Calculated properties

Q: What does HSE06 hybrid DFT give for HgZn4Te5 (space group I-4m2) (at 2 GPa)?
A: The calculated direct gap E_g,dir is 1.707 eV.

Q: What does r2SCAN meta-GGA give for AlB2-type VB₂ (space group P6/mmm, #191)?
A: The density of states within about 0.4 eV of the Fermi energy is 0.372 states/eV per atom, the direction-averaged Drude plasma frequency is 6.150 eV, the intraband plasma energy for polarisation parallel to the basal plane is 5.794 eV, the unscreened plasma frequency along c is 6.806 eV, the ρ × λ (directional average) is 7.257 10⁻¹⁶ Ω m² and the basal-plane resistivity scaling figure of merit (ρ_0λ) is 7.961 10⁻¹⁶ Ω m².

Q: What does PET-OMat-S (machine-learned potential) give for MgScCu₂ intermetallic (space group P6₃/mmc, #194)?
A: The bulk modulus B_0 is 77 GPa.

Task: estimate the PET-OMAD-S (machine-learned potential) result for InAl₃P₂As₂ (space group Cm, #8).
Answer: cell volume per atom 23 A^3/atom

Q: What does r2SCAN meta-GGA give for C40 CrSi₂ (space group P6₂22, #180) (uniaxially strained by +4.5% along [112̄0])?
A: The cell volume per atom is 12 A^3/atom.
Experimentally, unstrained CrSi2 (P6422) has a volume of 12.02 Å³/atom (diffraction).

Task: estimate the WC result for Pb₆S₃SeTe₂ (space group C2/m, #12) (remark: doubtful).
Answer: harmonic mean of the directional hole effective masses 0.120 mₑ

Q: What does HISS give for SrAuIn intermetallic (space group P1̄, #2)?
A: The calculated band-gap energy is 0.0 eV.

Task: estimate the HSE06 hybrid DFT result for HfAu₂ intermetallic (space group P6/mmm, #191) (same cell size and shape as HfCu₂).
Answer: calculated band-gap energy 0.0 eV

Q: What does DFT (PBEsol) give for Zr₄CN₃ (space group Cmmm, #65)?
A: The cell volume per atom is 12 A^3/atom.

Task: estimate the DFT (PBEsol) result for Cd₅SSe₂Te₂ (space group R3m, #160).
Answer: wavenumber of the lowest-lying optical phonon at the Brillouin zone centre (negative if imaginary) 35.88 cm^-1

Q: What does DFT (PBEsol) give for MnFeCoSn intermetallic (space group Pmmm, #47)?
A: The crystallographic density D_x is 9.102 g cm⁻³, the mean NN distance is 2.603 Å, the lattice parameter a is 3.603 Å, the unit cell dimension b is 3.757 Å, the lattice parameter c is 3.887 Å and the average distance from the Fe site to its 14 nearest neighbors is 2.788 Å.

Task: estimate the PET-OMAD-S+D3(BJ) (machine-learned potential) result for SiBr4 (space group I-42m) (at 1 GPa) (remark: without LO-TO splitting).
Answer: ω_max(Γ) 472 cm^-1

Task: estimate the HSE06 hybrid DFT result for BaGa₂O₄ (barium gallium oxide) (space group I4₁/a, #88).
Answer: calculated band-gap energy 3.3 eV

Task: estimate the PET-OMat-S (machine-learned potential) result for ScAuO₂ (scandium gold oxide) (space group P6₃/mmc, #194).
Answer: isotropic average of the lattice thermal conductivity tensor at room temperature 14.60 W/(m·K), lattice thermal conductivity perpendicular to the c axis at room temperature 11.82 W/(m·K), lattice contribution to the c-axis thermal conductivity at room temperature 20.17 W/(m·K) and directionally averaged lattice thermal conductivity at room temperature without isotope scattering 14.61 W/(m·K)

Task: estimate the PET-OMAD-S (machine-learned potential) result for Sr2Ca2Mg2P2BiSb (space group Cm).
Answer: wavenumber of the lowest-lying optical phonon at the Brillouin zone centre (negative if imaginary) 46.07 cm^-1

Task: estimate the r2SCAN meta-GGA result for MgAu2SiSe4 (space group Pmn21) (remark: without LO-TO splitting).
Answer: ω_max(Γ) 426 cm^-1

Task: estimate the DFT (PBEsol) result for In₃AlN₂P₂ (space group Cm, #8).
Answer: cell volume per atom 19 A^3/atom

Q: What does r2SCAN meta-GGA give for TiSiC2 (space group P-4m2) (remark: without LO-TO splitting)?
A: The ω_max(Γ) is 774 cm^-1.

Task: estimate the DFT-LDA result for Hf3RuZn2 (space group P4/mmm).
Answer: ΔE_f -0.4 eV atom⁻¹

Task: estimate the LDA (VWN) result for HfAl₂Mn₃ intermetallic (space group P4/mmm, #123) (remark: doubtful: the result may owe much to the strain of another method's geometry).
Answer: highest spin moment of any atom 2.441 Bohr magnetons

Task: estimate the RS-DDH+SOC result for MgLiCuSnS4 (space group I-4) (+2% biaxial strain in the (001) plane).
Answer: calculated direct gap E_g,dir 2.409 eV

Task: estimate the DFT (PBEsol) result for MgZn₃Ge₄As₈ (space group P1, #1).
Answer: highest Gamma-point phonon wavenumber of the calculated cell 310.4 cm^-1 and excess enthalpy over a mechanical mixture of Pna21 ZnGeAs₂ and Pna21 MgGeAs₂ 6.427 meV/atom

Task: estimate the r2SCAN meta-GGA result for In4AsP3 (space group Cm).
Answer: average distance from the As site to its 4 nearest neighbors 2.618 Å

Task: estimate the DFT (PBEsol) result for Fe8In (space group I4/mmm).
Answer: bulk modulus B_0 158 GPa

Task: estimate the r2SCAN meta-GGA result for PbFCl-type LaSeF.
Answer: harmonic mean of the directional hole effective masses 0.500 mₑ, G_VRH 41.81 GPa, Hill-averaged Young's modulus 108.7 GPa, second-order elastic constant C11 145.7 GPa and second-order elastic constant C12 65.14 GPa

Task: estimate the rMS-RPBEl result for Rb₂ZrCl₂I₄ (space group C2/m, #12) (remark: doubtful).
Answer: electron band mass 1.77 mₑ

Task: estimate the PET-OMAD-S (machine-learned potential) result for Ca₃S₂Se (space group Immm, #71) (remark: without LO-TO splitting).
Answer: ω_max(Γ) 241 cm^-1

Task: estimate the B3LYP result for HfOsIrAl (space group F-43m).
Answer: calculated direct gap E_g,dir 1.250 eV

Q: What does TPSS give for ScAl₂N₃ (scandium aluminum nitride) (space group I4̄m2, #119)?
A: The electron band mass is 0.46 mₑ.

Task: estimate the DFT (PBEsol) result for Cd₂Zn₂Se₃Te (space group R3m, #160).
Answer: harmonic mean of the directional hole effective masses 0.167 mₑ, G_VRH 19.56 GPa, Hill-averaged Young's modulus 52.33 GPa, second-order elastic constant C11 83.72 GPa and second-order elastic constant C12 39.35 GPa

Task: estimate the r2SCAN meta-GGA result for Ta₅Ge (tantalum germanide) (space group Cmmm, #65).
Answer: wavenumber of the lowest-lying optical phonon at the Brillouin zone centre (negative if imaginary) 53.37 cm^-1

Task: estimate the PET-MAD-S 1.6 (machine-learned potential) result for In₄NAs₃ (space group Amm2, #38) (remark: without LO-TO splitting).
Answer: ω_max(Γ) 444 cm^-1